Calculations on Cd5HgSe3Te3 (space group Cm) (-0.5% uniaxial strain along [100]) with LDA yield a volume of 30.5 Å³/atom. With MACE-MPA-0 (machine-learned potential), we obtain for monoclinic HgZnSeTe (space group #3) (+3% biaxial strain in the (001) plane) a volume of 28.4 Å³/atom. Calculations on orthorhombic Mn2IrCu (space group #47) (-2.4% uniaxial strain along [100]) with PBE yield a lattice constant a of 2.659 Å, a lattice constant b of 3.715 Å, a lattice constant c of 5.237 Å, a density of 11.74 g/cm³, a mean distance to the nearest neighbour of 2.596 Å and a shortest distance from Mn to its first shell of neighbours of 2.574 Å. With PET-OMat-S (machine-learned potential), we obtain for NiFe2 (space group C2/m) (remark: doubtful: it relaxed to a cell whose proportions differ from the given one's by over 8%) a volume of 11.5 Å³/atom. With PBE+D3(BJ), we obtain for NaBBr4 (space group Cmcm) (remark: doubtful: it relaxed to a cell whose proportions differ from the given one's by over 8%) a mean electron mass of 0.38 m_e. With HSE06, we obtain for rhombohedral MgCd2ZnS4 (space group #160) a calculated band gap of 2.68 eV. Calculations on KLiSe (space group P4/nmm) (+1.6% uniaxial strain along [100], other dimensions held) with PBE+D4 yield an energy relative to the unstrained cell of 0.977 meV/atom and a uniaxial stress, positive in tension of 0.797 GPa. With HSE06, we obtain for tetragonal Pb2HfTiO6 (space group #123) a calculated smallest direct gap of 2.843 eV. Calculations on hexagonal BaVSe3 (space group #194) (spins ferromagnetic) with PBEsol yield a density of states within about 0.2 eV of the Fermi level of 0.803 states/eV per atom, a spin polarisation near the Fermi level of 69.83 % and a largest spin moment on one atom of 0.935 μB. With PBEsol, we obtain for cubic ErZnPb (space group #216) (-1.5% biaxial strain in the (001) plane) (remark: not the ground state) a density of 10.16 g/cm³, a mean distance to the nearest neighbour of 2.858 Å, a shortest distance from Zn to its first shell of neighbours of 2.858 Å, a longest distance from Zn to its first shell of neighbours of 2.858 Å and a strain normal to the (001) plane of 0.790 %. Measurements on CuO (monoclinic (tenorite), C2/c) at ambient pressure find a highest zone-centre phonon of 625 cm⁻¹ (powder, 300 K, Raman spectroscopy). With PET-MAD-S 1.6 (machine-learned potential), we obtain for NaCl-type cupric oxide (at 4 GPa) (remark: without LO-TO splitting) a top optical phonon of 393 cm-1. Calculations on Tl (space group P63/mmc) with PBE yield a resistivity times mean free path, ρλ (along c) of 9.265 10⁻¹⁶ Ω m².